At the r2SCAN level, orthorhombic TiZrMgO$_{5}$ (space group Amm2) ([100], [010] shear strain component = +3%) shows a harmonic average of the effective mass of holes over crystal directions of 3.193 m_0, a strain energy E$_{s}$ of 2.904 meV atom⁻¹ and a shearing stress of 2.491 GPa.
At the PBE level, monoclinic ordered W$_{0.25}$Mo$_{0.75}$O$_{3}$ (space group Pm) ((001) in-plane biaxial strain of +4.5%) shows a conduction-band effective mass of 1.69 m_0.
At the PBE0 level, monoclinic TiSi$_{2}$O$_{6}$ (space group C2) ((001) in-plane biaxial strain of -0.8%) shows a computed E$_{gap}$ of 6.85 eV.
According to LAK, orthorhombic ordered Al$_{0.5}$Ga$_{0.5}$P$_{0.5}$As$_{0.5}$ (space group Pmc2$_{1}$) has a computed E$_{g}$ (direct) of 2.020 eV.
At the PBE+U level, cubic SrGeCrNbO$_{6}$ (space group F$\bar{4}$3m) shows a maximum atom-resolved spin moment of 2.772 μB.
At the r2SCAN level, rhombohedral Co$_{7}$Mo$_{3}$Nb$_{2}$W (space group R3m) (+1.5% (11$\bar{2}$0) biaxial strain, out-of-plane dimension fixed) (remark: doubtful) shows a strain energy E$_{s}$ of 9.451 meV atom⁻¹ and an average in-plane stress (σ$_{xx}$ + σ$_{yy}$)/2 (tensile > 0) of 7.280 GPa.
Experimentally, PbMg2 (Fm-3m) has a volume of 26.38 Å³/atom (293 K, diffraction). At the MACE-MPA-0 (machine-learned potential) level, antifluorite PbMg$_{2}$ shows an average volume per atom of 27.5 Å3/atom.
According to PBEsol, orthorhombic ordered AlAs$_{0.5}$Sb$_{0.5}$ (space group C222) (-1.5% uniaxial deformation along [100]) has a computed E$_{gap}$ of 1.02 eV.
At the MACE-MPA-0 (machine-learned potential) level, rhombohedral ErLiSe$_{2}$ (space group R$\bar{3}$m) ((0001) in-plane biaxial strain of -1.2%) shows a strain energy E$_{s}$ of 2.293 meV atom⁻¹ and an average in-plane stress (σ$_{xx}$ + σ$_{yy}$)/2 (tensile > 0) of -1.359 GPa.
According to PBE, monoclinic ordered Hf$_{0.5}$Ti$_{0.5}$SiO$_{4}$ (space group Pm) (-3% (001) biaxial strain, out-of-plane dimension fixed) has an average in-plane stress (σ$_{xx}$ + σ$_{yy}$)/2 (tensile > 0) of -17.67 GPa.
At the PBEsol level, SiGe (space group R3m) (+0.8% biaxial strain in the (0001) plane) shows a strain energy E$_{s}$ of 1.605 meV atom⁻¹ and an average in-plane stress (σ$_{xx}$ + σ$_{yy}$)/2 (tensile > 0) of 1.495 GPa.
According to r²SCAN+rVV10, HfSnS2Se2 (space group P3m1) (+1.5% biaxial strain in the (0001) plane) has a strain energy E$_{s}$ of 5.040 meV atom⁻¹ and an average in-plane stress (σ$_{xx}$ + σ$_{yy}$)/2 (tensile > 0) of 2.236 GPa.
In experiments on unstrained Zn2CaP2 (P-3m1), the volume is 19.31 Å³/atom (diffraction). At the SCAN level, trigonal Zn$_{2}$CaP$_{2}$ (space group P$\bar{3}$m1) ((0001) in-plane biaxial strain of -1%) shows an average volume per atom of 18.6 Å3/atom.
According to rev-vdW-DF2, Td-WTe$_{2}$ has an average volume per atom of 26.0 Å3/atom.
According to SevenNet-l3i5 (machine-learned potential), orthorhombic Re$_{2}$LuSiC (space group Cmcm) has a formation energy from the elements of -0.45 eV/atom.
At the PBEsol level, monoclinic MgSiO$_{3}$ (space group C2/m) ((001) in-plane biaxial strain of +2%) shows a conduction-band effective mass of 0.38 m_0.